First-principles data

| Crystal | Symmetry | Case | Functional | Remark | Result | expt. |
|---|---|---|---|---|---|---|
| GaAl2P2As | P3m1 | +2% uniaxial strain along [11-20] | DFT (r2SCAN) | - | a 3.915 angstrom; lattice constant c 9.550 angstrom; density ρ 3.370 g/cm³; nearest-neighbor distance averaged over all atoms 2.380 angstrom; minimum first-shell distance around Ga 2.386 angstrom; longest Ga–X distance (X = first-shell neighbor) 2.452 angstrom | - |
| Rb2Cu2OSe | Amm2 | - | DFT (r2SCAN) | - | density ρ 3.822 g/cm³; nearest-neighbor distance averaged over all atoms 2.294 angstrom; a 4.980 angstrom; unit-cell edge length b 5.112 angstrom; lattice constant c 13.41 angstrom; average nearest-neighbor distance at the 2-coordinate O site 1.825 angstrom | - |
| ordered Hg0.5Zn0.5Te | Pmc21 | - | SCAN0 | - | theoretical band-gap energy 1.7 eV | - |
| In3GaAl2N6 | P3m1 | - | r2SCAN+D3(BJ)-ATM | doubtful | ε(0) 11 | - |
| RuIn3 | P42/mnm | +1.6% uniaxial strain along [110] | DFT (r2SCAN) | - | wavenumber of the lowest-lying optical phonon at the Brillouin zone centre (negative if imaginary) 49.47 1/cm | - |
| ordered In0.8Al0.2P0.6Sb0.4 | Imm2 | at 2 GPa | hybrid DFT (HSE06) | - | theoretical smallest direct gap 0.873 eV | - |
| ZrAg2Au | I4/mmm | - | hybrid DFT (HSE06) | - | E_f -0.1 eV atom⁻¹ | - |
| γ-Ge3N4 | Fd-3m | at 5 GPa | DFT (LDA) | - | average ε_∞ 6.715; long-wavelength refractive index n_∞ averaged over polarisation directions 2.591; optical anisotropy Δn (n_e − n_o) 0.000 | Ge3N4 (Fd-3m) at ambient pressure: refractive index = 2.4 (Brillouin scattering combined with laser ultrasonics) |
| ZrS3 (zirconium trisulphide) | P21/m | +0.75% uniaxial strain along [100] | HSE06+D3(BJ) | - | theoretical smallest direct gap 2.012 eV; strain-induced change in total energy 0.360 meV per atom; axial stress under uniaxial loading (tensile positive) 0.873 GPa | unstrained ZrS3 (ZrSe3 type, P21/m): smallest direct gap = 2.57 eV (single crystal, E perpendicular to b, optical absorption) |
| CuAg8 | I4/mmm | - | MACE-MPA-0 (machine-learned potential) | - | bulk modulus 86 GPa | - |
| Ti10CdIn | C2/m | -3% uniaxial strain along [100] | DFT (r2SCAN) | - | volume 18 Å^3/atom | - |
| Ti2Sn | P63/mmc | -3% biaxial strain in the (0001) plane | DFT (r2SCAN) | - | a 4.588 angstrom; lattice constant c 5.686 angstrom; density ρ 6.872 g/cm³; nearest-neighbor distance averaged over all atoms 2.713 angstrom; minimum first-shell distance around Ti 2.649 angstrom; longest Ti–X distance (X = first-shell neighbor) 3.006 angstrom | unstrained Ti2Sn (Ni2In type, P63/mmc): a = 4.653, c = 5.7 Å |
| Cd3Mg2SeTe4 | R3m | - | hybrid DFT (HSE06) | - | theoretical band-gap energy 1.6 eV | - |
| Ti7MnGe4 | C2/m | - | PET-OMat-S (machine-learned potential) | - | elastic-constant Debye temperature T_D 411.4 K | - |
| BaRu2C2 | I4/mmm | - | DFT (r2SCAN) | - | volume 16 Å^3/atom | - |
| Zr6WPt | I4/mmm | -0.8% uniaxial strain along [110] | GAM | - | density of states N(E) averaged over approximately E_F ± 0.2 eV 1.276 states/eV per atom; strain-induced change in total energy 0.650 meV per atom; axial stress under uniaxial loading (tensile positive) -1.033 GPa | - |
| ordered Mg0.4Zn0.6Se0.6Te0.4 | R3m | - | DFT (r2SCAN) | - | E_f -0.9 eV atom⁻¹ | - |
| TiHfTaSe6 | P3m1 | - | rVV10 | - | bulk modulus 39 GPa | - |
| PbCdSe2 | R-3m | - | DFT (LDA) | - | theoretical smallest direct gap 0.611 eV | - |
| LiCu2VSeS3 | Cm | - | DFT (r2SCAN) | doubtful | m_h* (harmonic average over directions) 0.812 m0 | - |
| GaAl2B2P5 | R3m | - | CAM-B3LYP | - | theoretical band-gap energy 4.3 eV | - |
| NaScCu2Cl6 | R-3 | - | MACE-MPA-0 (machine-learned potential) | - | bulk modulus 22 GPa | - |
| ordered Ca2Ta0.5Nb0.5N3 | C2 | - | rVV10 | - | m_h* (harmonic average over directions) 1.068 m0 | - |
| monoclinic As2Se3 | P21/c | +1.5% biaxial strain in the (010) plane | HSE12 | - | theoretical smallest direct gap 2.568 eV | unstrained As2Se3 (phase not stated): smallest direct gap = 2.2 eV (single crystal, optical absorption and photoconduction) |
| ZnPt5P | P4/mmm | - | PET-OMat-S (machine-learned potential) | - | wavenumber of the lowest-lying optical phonon at the Brillouin zone centre (negative if imaginary) 53.24 1/cm | - |
| TiRuPtAl | P4mm | - | DFT-PBEsol | - | bulk modulus 218 GPa | - |
| Mg2Zn2S3Te | Amm2 | at 2 GPa | DFT (r2SCAN) | - | volume 23 Å^3/atom | - |
| Ba2Te2SeS | P1 | - | mBEEF | - | volume 38 Å^3/atom | - |
| Pt3Ag2 | P-3m1 | - | DFT-PBEsol | - | E_f 0.0 eV atom⁻¹ | - |
| MoCd4 | Im-3m | - | hybrid DFT (HSE06) | - | net spin moment 0.8 μB/atom | - |
| InGa6P7 | Imm2 | +2.4% biaxial strain in the (001) plane, other dimensions held | DFT-PBEsol | doubtful | ε(0) 14 | - |
| TlNbO4 | P2/c | - | DFT-PBEsol | - | theoretical smallest direct gap 2.361 eV | - |